First-principles data

Formula, Space group, System, Method, Remark, Result, lab value
ScGdO3, P3m1, -, r2SCAN, -, hole effective mass (harmonic mean over directions) 0.969 m_e; largest on-site spin moment 6.742 μB, -
TiNiSi, F-43m, -, PW91, -, hole effective mass (harmonic mean over directions) 1.151 m_e, -
CSiO4, Cmmm, -, mBJ, -, hole effective mass (harmonic mean over directions) 1.918 m_e, -
ordered Ge0.25Si0.75O2, C2/m, "+2% biaxial strain in the (010) plane, other dimensions held", r2SCAN, -, hole effective mass (harmonic mean over directions) 1.333 m_e; half-trace of the in-plane stress tensor (compression negative) 10.70 GPa, -
CdSc2Te4, I-4, -, LDA, -, hole effective mass (harmonic mean over directions) 1.583 m_e, -
Al5P3As2, R3m, -, PBE, -, hole effective mass (harmonic mean over directions) 0.296 m_e, -
thallium lead iodide, Cmcm, -, r2SCAN, doubtful, hole effective mass (harmonic mean over directions) 0.754 m_e, -
Ba2SnTiO6, Fm-3m, -, PBE, doubtful, hole effective mass (harmonic mean over directions) 1.091 m_e, -
Hf2ZrS5Se, P3m1, -0.75% biaxial strain in the (0001) plane, PBE+D3(BJ), doubtful: the gap is so narrow that the bands may be inverted, hole effective mass (harmonic mean over directions) 0.299 m_e, -
wurtzite zinc(II) sulfide, P6_3mc, -0.75% biaxial strain in the (10-10) plane, PBEsol+D3, -, hole effective mass (harmonic mean over directions) 0.479 m_e; strain energy 1.092 meV/atom; half-trace of the in-plane stress tensor (compression negative) -1.139 GPa, "unstrained ZnS (P63mc): hole mass = 0.49 m_e (in the basal plane, top)"
HfGeSi2O8, Pmmm, +2.4% uniaxial strain along [100], PBE, -, hole effective mass (harmonic mean over directions) 1.691 m_e; strain energy 6.337 meV/atom; axial stress under uniaxial loading (tensile positive) 8.664 GPa, -
ZnSiO3, Imm2, -2% uniaxial strain along [010], PBE, -, hole effective mass (harmonic mean over directions) 0.969 m_e; strain energy 3.276 meV/atom; axial stress under uniaxial loading (tensile positive) -5.507 GPa, -
In2GeSiO7, Cm, -, LDA, doubtful, hole effective mass (harmonic mean over directions) 2.470 m_e, -
silicon dioxide, P6_222, -, r2SCAN, doubtful, hole effective mass (harmonic mean over directions) 3.009 m_e, -
chalcopyrite magnesium silicon phosphide, -, +0.8% uniaxial strain along [001], PBE, -, hole effective mass (harmonic mean over directions) 0.344 m_e; strain energy 0.147 meV/atom; axial stress under uniaxial loading (tensile positive) 0.311 GPa, -
Na3AsSe4, P-42_1c, +1.5% biaxial strain in the (001) plane, PBEsol, -, hole effective mass (harmonic mean over directions) 0.739 m_e; strain energy 0.911 meV/atom; half-trace of the in-plane stress tensor (compression negative) 0.612 GPa, -